DFT results

Crystal  Symmetry  observed  Method  Remark  top zone-centre optical mode [cm-1]
CaPd2P2  I4/mmm  -  PBEsol  without LO-TO splitting  449
ScAlAs₂  No. 156  -  PET-MAD-S 1.6 (machine-learned potential)  without LO-TO splitting  335
HfPtSi  No. 216  -  vdW-DF-C09  without LO-TO splitting  273
carobbiite (KF)  -  highest zone-centre phonon 185.8 cm⁻¹  PBEsol  without LO-TO splitting  183